Simulation summary

L10 iron platinum (space group P4/mmm) by PBEsol => density 15.56 g/cm³, mean distance to the nearest neighbour 2.657 Å, lattice constant a 2.683 Å, lattice constant c 3.721 Å, mean distance from the Fe site to its 12 nearest neighbours 2.666 Å; vs measured: a = 2.719, c = 3.722 Å (CuAu type (L1_0), primitive tetragonal cell, c/a = 1.369); FePt (tetraferroplatinum, P4/mmm): density 15.07 g/cm³
cubic Mg2 Ni1 (space group Fm-3m) by LDA => density 3.312 g/cm³, mean distance to the nearest neighbour 2.595 Å, lattice constant a 5.992 Å, shortest distance from Ni to another atom 2.595 Å; vs measured: Mg2 Ni1 (Mg2 Ni1 type, P6222): density 3.46 g/cm³
L12 FeNi3 (space group Pm-3m), under biaxial strain of +1% in the (001) plane by PBEsol => density 9.010 g/cm³, mean distance to the nearest neighbour 2.464 Å, shortest distance from Ni to its first shell of neighbours 2.464 Å, longest distance from Ni to its first shell of neighbours 2.490 Å, strain normal to the (001) plane -1.138 %
tetragonal Si1 Ta1 (space group I-4m2) by PBE => density 10.25 g/cm³, mean distance to the nearest neighbour 2.542 Å, lattice constant a 4.880 Å, lattice constant c 2.843 Å, mean distance from the Ta site to its 6 nearest neighbours 2.642 Å
orthorhombic Ca1 O6 Sn2 Sr1 (space group Amm2) by PBEsol => density 5.754 g/cm³, mean distance to the nearest neighbour 2.120 Å, lattice constant a 8.078 Å, lattice constant b 5.705 Å, lattice constant c 5.776 Å, shortest distance from Sn to another atom 2.010 Å
orthorhombic Al2 B3 Sb5 (space group Imm2) by r2SCAN => density 5.182 g/cm³, mean distance to the nearest neighbour 2.359 Å, lattice constant a 3.942 Å, lattice constant b 20.22 Å, lattice constant c 5.588 Å, mean distance from the B site to its 4 nearest neighbours 2.332 Å
cubic Ba2 Ir1 O6 Sr1 (space group Fm-3m), -2% uniaxial deformation along [001] by PBEsol (remark: not the ground state) => density 7.060 g/cm³, mean distance to the nearest neighbour 2.169 Å, shortest distance from Sr to its first shell of neighbours 2.276 Å, longest distance from Sr to its first shell of neighbours 2.350 Å, mean transverse strain 0.523 %
rock-salt ScSb (space group Fm-3m) by PBEsol => density 5.649 g/cm³, mean distance to the nearest neighbour 2.905 Å, lattice constant a 5.809 Å, mean distance from the Sb site to its 6 nearest neighbours 2.905 Å; vs measured: a = 5.859 Å (NaCl type)
InGaSe3 (space group R32) by PBEsol => density 5.989 g/cm³, mean distance to the nearest neighbour 2.613 Å, lattice constant a 6.710 Å, lattice constant c 17.98 Å, mean distance from the Se site to its 4 nearest neighbours 2.682 Å
monoclinic Hf1 Nb1 Sn2 Te8 (space group Cm) by PBE+D3(BJ) => density 7.188 g/cm³, mean distance to the nearest neighbour 2.849 Å, lattice constant a 25.66 Å, lattice constant b 3.837 Å, lattice constant c 7.408 Å, β of the conventional cell 104.3 °
W3HfSe6Te2 (space group P-6m2) by rev-vdW-DF2 => density 8.911 g/cm³, mean distance to the nearest neighbour 2.614 Å, lattice constant a 3.446 Å, lattice constant c 26.44 Å, mean distance from the Hf site to its 6 nearest neighbours 2.642 Å
hexagonal Al1 Ba1 Cl2 Ga1 O3 (space group P-62c) by PBEsol => density 4.455 g/cm³, mean distance to the nearest neighbour 2.126 Å, lattice constant a 5.481 Å, lattice constant c 10.11 Å, mean distance from the Cl site to its 2 nearest neighbours 2.529 Å
orthorhombic Ba1 Mg1 O3 Sr1 (space group Imm2) by PBEsol => density 5.046 g/cm³, mean distance to the nearest neighbour 2.222 Å, lattice constant a 3.618 Å, lattice constant b 4.063 Å, lattice constant c 13.31 Å, mean distance from the Mg site to its 4 nearest neighbours 2.039 Å
wurtzite indium(III) antimonide by PBE => density 5.397 g/cm³, mean distance to the nearest neighbour 2.868 Å, lattice constant a 4.675 Å, lattice constant c 7.690 Å, mean distance from the In site to its 4 nearest neighbours 2.870 Å; vs measured: InSb (P63mc): a = 4.571, c = 7.522 Å (nanostructure, X-ray diffraction); InSb (cubic, F-43m): density 5.74 g/cm³ (at the melting point)
tetragonal nickel monoxide (space group P4/nmm) by rev-vdW-DF2 => density 5.961 g/cm³, mean distance to the nearest neighbour 1.901 Å, lattice constant a 3.716 Å, lattice constant c 3.014 Å, mean distance from the Ni site to its 4 nearest neighbours 1.901 Å; vs measured: NiO (Fm-3m): density 6.8 g/cm³ (crystallised)
monoclinic C3 Ge3 Pb1 Si5 (space group Pm) by PBEsol => density 5.107 g/cm³, mean distance to the nearest neighbour 2.081 Å, lattice constant a 8.044 Å, lattice constant b 3.042 Å, lattice constant c 8.360 Å, β of the conventional cell 107.0 °